Computed values

1. GeTe3O8 (Ia-3): HSE06 calculated band-gap energy 4.69 eV
2. dibarium nitride (P63mc): optB86b-vdW total magnetic moment per atom 0.00 μ_B/atom
3. LiPt2 (P-3m1): r2SCAN+D4 volume 14.2 Å³/atom [measured: LiPt2 (Fd-3m): volume = 18.29 Å³/atom (diffraction)]
4. RaNiC2 (100) surface (P4/nmm): r2SCAN r²SCAN adsorption energy E_ads of molecularly adsorbed H2 -0.11 eV
5. Cs2SbOF5 (Cm): derived from HSE06, and from the study of self-trapping (r2SCAN+rVV10, with the carrier's self-interaction removed), with any spin-orbit correction calculated band gap (including any spin-orbit correction) minus the self-trapped hole level depth 2.53 eV
6. GdSc23Te12Se24 (Pmm2): r2SCAN+rVV10 volume 26.8 Å³/atom
7. Cd4ZnBe3S8 (C2), sodium-for-cadmium substitution (Na_Cd): the study of a defect (r2SCAN+rVV10, against HSE06's band edges, with one trapped carrier's self-interaction removed) E_f(defect) at E_F = (E_V + E_C)/2 for the most favorable chemical potentials 0.19 eV
8. La4NiN2 (001) surface (Cmcm): r2SCAN surface energy 0.76 J/m^2
9. Bi3Ga5O12 (Ia-3d): r2SCAN+rVV10 density ρ 7.95 g/cm³, energy relative to competing phases 15 meV per atom, cohesion energy 4.70 eV/atom
10. LaReO4(CO3) (P21/c): r2SCAN+rVV10 total magnetic moment per atom 0.00 μ_B/atom
11. CsMgAs (P4/nmm): HSE06+D3 total magnetic moment per atom 0.00 μ_B/atom
12. Y5Ru2Rh2 (I4/mmm): r2SCAN+rVV10 density ρ 7.40 g/cm³, energy relative to competing phases -2 meV per atom, cohesion energy 5.75 eV/atom, Fermi-level density of states 0.33 per eV per atom
13. CuZn2AlS4 (Pc): HSE06 volume 19.3 Å³/atom
14. Hf6Zn6N (100) surface (Fd-3m): r2SCAN surface energy 1.92 J/m^2
15. ZnSc2Se4 (Fd-3m), (111) surface, slab: large: the study of adsorption in HSE06 (starting from r2SCAN's structures) E_ads of CO (HSE06) -0.67 eV
16. CsNO3 (R-3c), (01-18) surface: r2SCAN+rVV10 (remark: perhaps lowered by a distortion) surface energy 0.11 J/m^2